Calculated properties

HSE predicts that Ag1 Au2 Zn1 (P4/mmm) (under 8 GPa pressure) has a computed energy band gap of 0.0 eV.

HISS predicts that YFe2GeSi (I4mm) (remark: doubtful: it relaxed to a cell whose proportions differ from the given one's by over 8%) has a computed energy band gap of 0.0 eV.

GW (G0W0 from r2SCAN) gives BPS4 (boron thiophosphate) (I222) a computed energy band gap of 3.8 eV. Measurements on BPS4 (alloy, Ibam) find a band gap of 3.3 eV (UV-vis-NIR spectroscopy).

GGA-PBEsol predicts that C1 Hf4 N1 V2 (P-3m1) has a computed energy band gap of 0.0 eV.

HSE predicts that 1T-hafnium(IV) selenide has a computed energy band gap of 1.2 eV. Experiment gives HfSe2 (P-3m1) a band gap of 1.1 eV.

HSE predicts that Ta3W3Li4 (Amm2) has a computed energy band gap of 0.0 eV.

GGA-PBEsol predicts that Cd1 Ge1 S4 Zn1 (I-4) has a computed energy band gap of 1.9 eV.

optB88-vdW gives ZrNbSe4 (P2/m) a computed energy band gap of 0.0 eV.